First-principles data

Calculations on GaBP2 [P3m1, trigonal] (+2.4% (10-10) biaxial strain, out-of-plane dimension fixed) with HLE17 yield a calculated E_gap of 1.0 eV.
With DFT-r2SCAN, we obtain for SnZnRh [F-43m, cubic] a calculated E_gap of 0.0 eV.
Calculations on SnAu2 [I4/mcm, tetragonal] with WC yield a calculated E_gap of 0.0 eV.
Experimentally, unstrained BAs (F-43m) has a band gap of 1.8 eV (approximate value). Calculations on cubic BAs (ε_[001] = +1.5%, uniaxial) with r²SCAN+D3(BJ)-ATM yield a calculated E_gap of 1.2 eV.
Calculations on Rh2AlSi [P4/mmm, tetragonal] with HSE12s yield a calculated E_gap of 0.0 eV.
With HISS, we obtain for InB3P3Sb [R3m, rhombohedral] (remark: doubtful) a calculated E_gap of 0.4 eV.
With DFT-HSE06, we obtain for Y3SbAsSe [C2, monoclinic] a calculated E_gap of 0.0 eV.
Calculations on PdPtSe4 [P21/c, monoclinic] (+4.5% (001) biaxial strain, out-of-plane dimension fixed) with mBEEF yield a calculated E_gap of 0.2 eV.
Calculations on Ti6SnSb2 [P-62m] with vdW-DF-C09 yield a calculated E_gap of 0.0 eV.
Calculations on AgLaF4 [P4/mmm, tetragonal] with r²SCAN+D3(BJ)-ATM yield a calculated E_gap of 3.3 eV.
In the lab, Ba3V2O8 (R-3m) shows an optical gap of 3.57 eV (powder, diffuse reflectance edge). With vdW-DF, we obtain for Ba3V2O8 [R-3m] a calculated E_gap of 3.8 eV.
Calculations on Cu2CaBaSi2 [P-3m1, trigonal] with r²SCAN+SOC yield a calculated E_gap of 0.0 eV.
With HSEsol, we obtain for Zn2KCsP2 [P-3m1, trigonal] a calculated E_gap of 1.2 eV.
With CAM-B3LYP, we obtain for NbCsO3 [P4mm, tetragonal] a calculated E_gap of 6.2 eV.
Calculations on HfCa2Se4 [I4/mmm, tetragonal] with DFT-r2SCAN yield a calculated E_gap of 0.2 eV.
Calculations on Rh9TiHf2 [P-3m1, trigonal] with DFT-HSE06 yield a calculated E_gap of 0.0 eV.
Calculations on Mo5Sc [C2/m, monoclinic] (+1.5% (001) biaxial strain, out-of-plane dimension fixed) with HSEsol yield a calculated E_gap of 0.0 eV.
With DFT-HSE06, we obtain for Pt2Ta [Cmcm, orthorhombic] a calculated E_gap of 0.0 eV.
Calculations on NbAg2LiSe3S [Cm, monoclinic] with DFT-HSE06 yield a calculated E_gap of 2.1 eV.
With DFT-HSE06, we obtain for GaAuSe2 [I-42d, tetragonal] a calculated E_gap of 0.3 eV.
With ωB97X, we obtain for Sc2S2Se [R-3m, rhombohedral] a calculated E_gap of 7.5 eV.
In experiments on In0.5Ga0.5N (alloy, wurtzite, P63mc), the band gap is 1.75 eV (film, 295 K, optical absorption). Calculations on GaInN2 [P-4m2, tetragonal] (P = 5 GPa) with MGGAC yield a calculated E_gap of 1.0 eV.
Calculations on PbGaAlSe4 [P4/nbm] (on the lattice of PbGaAlS4) with DFT-HSE06 yield a calculated E_gap of 1.7 eV.
Calculations on Pd2AuAgSn [P3m1] (on the lattice of Pd2AuInSn) with DFT-r2SCAN yield a calculated E_gap of 0.0 eV.